Simulation summary

Task: estimate the r²SCAN result for the (21-30) surface of hexagonal PtGa (space group P6₃/mmc).
Answer: work function 4.50 eV

Task: estimate the r²SCAN result for orthorhombic Na₂W₂O₇ (space group Ima2).
Answer: electronic permittivity 4.26, lowest optical vibration at Γ 65 cm⁻¹, highest vibration at Γ, with the longitudinal shift 995 cm⁻¹ and mean frequency of the polar vibrations 156 cm⁻¹

Q: What does an optimally tuned hybrid (PBE-based, with a spin-orbit correction) give for orthorhombic LuCuO₂ (space group Pnma)?
A: The computed excess of the least direct gap over the band gap, by the optimally tuned hybrid is 0.02 eV.

Q: What does r2SCAN with the gap of HSE06, with independent particles give for NaCuS (space group R3m)?
A: The highest principal long-wave refractive index is 2.48 and the energy of the single oscillator that stands for its dispersion is 4.0 eV.

Task: estimate the r2SCAN+rVV10 result for the (110) surface of monoclinic Tl₂Sn₂S₃ (space group C2/c).
Answer: ionization energy 4.58 eV

Q: What does r2SCAN, with independent particles give for cubic PaB₁₂ (space group Fm-3m)?
A: The film's extinction coefficient k at 365 nm is 2.94 and the film's refractive index n at 365 nm is 2.97.

Task: estimate the r²SCAN result for rhombohedral Sc₂BiSe (space group R-3m).
Answer: shear modulus 44 GPa and Young's modulus 111 GPa

Q: What does r²SCAN give for trigonal AcZrNbO₆ (space group P-31c)?
A: The bulk modulus is 132 GPa.

Task: estimate the r²SCAN result for AlAs.
Answer: magnetic moment 0.00 μB per atom

Task: estimate the r²SCAN result for orthorhombic Li₂GeSe₃ (space group Amm2).
Answer: electronic permittivity by r2SCAN 6.12

Task: estimate the r2SCAN+rVV10 result for the (0001) surface of rhombohedral Ba₃P (space group R-3m).
Answer: surface energy 0.31 J/m²

Task: estimate the HSE06 result for tetragonal AgCu₂TaTe₄ (space group P-42m).
Answer: computed least direct gap 2.28 eV

Task: estimate the r²SCAN result for the (10-11) surface of hexagonal RuAs (space group P6₃/mmc).
Answer: surface energy 0.73 J/m²

Q: What does r2SCAN+rVV10 give for CdZnAs4 (space group F222)?
A: The formation energy is -0.14 eV per atom.

Q: What does Boltzmann equation in PET-MAD, on a structure that the potential relaxed and DFT didn't give for cubic FeTe₂ (space group Pa-3) (temperature: 300, grain: 50)?
A: The mean lattice thermal conductivity at 300 K by the Boltzmann equation in a learned potential is 11.78 W/(m K), the lattice thermal conductivity in its best direction at 300 K by the Boltzmann equation in a learned potential is 11.78 W/(m K), the lattice thermal conductivity in its worst direction at 300 K by the Boltzmann equation in a learned potential is 11.78 W/(m K), the ratio of the best direction's lattice thermal conductivity to the worst's at 300 K by the Boltzmann equation in a learned potential is 1.00, the mean lattice thermal conductivity with one isotope of each element at 300 K by the Boltzmann equation in a learned potential is 12.28 W/(m K) and the mean width of the phonons, as a share of their frequency, at 300 K by the Boltzmann equation in a learned potential is 0.60 %.
In experiments on FeTe2 (Pnnm), the thermal conductivity is 3.36 W/(m K) (polycrystal, 300 K, measured total).

Q: What does r²SCAN give for orthorhombic Ti₂BO (space group Cmcm)?
A: The shear modulus is 159 GPa and the Young's modulus is 384 GPa.